Computed values

r²SCAN predicts that ordered ZrMoSi0.5Ge0.5 in P2_1/m has a mean distance from Si to its 9 nearest neighbours of 2.701 Å and a mean distance from Ge to its 9 nearest neighbours of 2.734 Å. PBEsol gives PtRh4Ta5(101) surface in P4/mmm (5.6 Å thick film) a density of states within about 0.2 eV of the Fermi level of 1.057 states/eV per atom. PBEsol gives ordered AlP0.2Sb0.2As0.6 in Cm a bulk modulus of 70 GPa. HSE06 gives AlPt2Mg(100) surface in I4/mmm (6.1 Å thick film) a work function of 4.33 eV. HSE06 gives La substituting for Y in Y2AgNi3Ge4 in C222 (1 in 6) a density of states within about 0.4 eV of the Fermi level of 0.338 states/eV per atom. PBEsol predicts that the Ni_Ag defect in AgCsF3 in C2/m (1 of 6 replaced) has a density of states within about 0.4 eV of the Fermi level of 0.236 states/eV per atom. r2SCAN-L gives PdNbSi in Pnma a density of states within about 0.4 eV of the Fermi level of 0.562 states/eV per atom. PBEsol predicts that the Na_Sr defect in Pd2LaSrAs2 in P-3m1 (1 of 4 replaced) (remark: doubtful) has a density of states within about 0.4 eV of the Fermi level of 0.391 states/eV per atom. r²SCAN gives the H_i^0 defect in ordered Hf0.5Zr0.5AsS in C2 (30 atoms per supercell) a largest shift of a host atom of 0.194 Å. r2SCAN+SOC predicts that MoHfN2(010) surface in Pnma (7.5 Å thick film) (remark: doubtful: it includes the strain energy of another functional's geometry) has a surface energy of 2.42 J/m2. mBEEF predicts that RuTa2N3(10-10) surface in P-62m (4.4 Å thick film) (remark: doubtful: it includes the strain energy of another functional's geometry) has a surface energy of 3.01 J/m2. mBEEF predicts that the O_i^0 defect in Al2InMgSr in Imm2 (25-atom supercell, elemental reference states) (remark: doubtful: it includes the strain energy of another functional's geometry) has a formation energy of -4.25 eV. r2SCAN+D4 predicts that ordered Cd0.4Zn0.6S0.4Se0.6(11-20) surface in R3m (8.0 Å thick film) has an electron affinity of 3.85 eV. HSE06 predicts that CuAuNi2(110) surface in P4mm (3.8 Å thick film) has a density of states within about 0.2 eV of the Fermi level of 0.216 states/eV per atom, a spin polarisation near the Fermi level of 0.62 % and a largest spin moment on one atom of 1.036 μB. SevenNet-l3i5 (machine-learned potential) gives TiTaZrHfO8 in P2 a formation energy of -3.14 eV/atom. PBEsol gives PdTi5(100) surface in Cmmm (4.4 Å thick film) a work function of 4.06 eV. PBEsol gives Al2CuAgS4 in I-42m (remark: without LO-TO splitting) a highest zone-center phonon of 445 cm-1. r²SCAN predicts that a neutral Al vacancy in Pt2CuAl in Pmmm (32-atom cell, from the pure elements) (remark: doubtful) has a formation energy of 3.17 eV. PET-OMAD-S (machine-learned potential) gives BiNa2Cs in P-3m1 a formation energy of -0.40 eV/atom. PBEsol gives Ga2Ca2Sr in P4/mbm a formation energy of -0.34 eV/atom. PBEsol gives PbSiGe6 in I-4 a formation energy of 0.11 eV/atom. PBEsol predicts that Pd3Mo(11-20) surface in R-3m (6.9 Å thick film) has a surface energy of 2.24 J/m2. PET-OMat-S (machine-learned potential) predicts that the Va_C^0 defect (site 2 of 2) in Si2CGe in Cmm2 (32-atom supercell, elemental reference states) has a formation energy of 1.47 eV. r²SCAN gives the Va_Ge^0 defect (site 8 of 8) in SnGe2 in Pmm2 (24 atoms per supercell) a mean outward shift of the defect site's first shell of neighbours of -0.383 Å and a largest shift of a host atom of 0.531 Å. DD-r2SCANH gives Zn4Cd2S3Se3 in Pm a calculated widest gap near the Fermi level of 2.647 eV and a calculated gap between filled and empty levels of 2.647 eV. rVV10 gives a sheet of BiSeI (bismuth selenoiodide) in P2_1/m (1L nanosheet) a calculated smallest direct gap of 1.943 eV. When BiSeI (Pnma) is measured, the smallest direct gap is 1.39 eV (film, room-temperature photoluminescence peak). r²SCAN predicts that the Al_C defect (2-fold site) in CsC2N5 in C2/c (1 of 8 replaced) has a substitution energy of 2.33 eV. PBEsol gives the Va_Hf^0 defect in WTiHfGe6 in P2 (36-atom supercell, elemental reference states) a formation energy of 3.14 eV. PBEsol predicts that the Cu_i^0 defect in SnHgCu2S2Te2 in C2 (32-atom supercell, elemental reference states) has a formation energy of 1.13 eV. M05-2X predicts that AgCuS in Cmcm has a calculated widest gap near the Fermi level of 3.697 eV and a calculated gap between filled and empty levels of 3.697 eV. When AgCuS (room-temperature orthorhombic (beta), Cmc21) is measured, the band gap is 1.25 eV (powder, 300 K, diffuse reflectance). HISS+SOC gives LiLuS2 in I41/amd a calculated smallest direct gap of 3.372 eV and a hole mass (harmonic mean over directions) of 0.510 m_e. r²SCAN gives TaSrF7 in P2_1/m a lattice constant a of 4.874 Å, a lattice constant b of 7.218 Å and a lattice constant c of 6.719 Å. In experiments on TaSrF7 (P21/m), a = 4.875, b = 7.196, c = 6.722 Å (cell quoted from ICSD 417254, on the paper's own axes).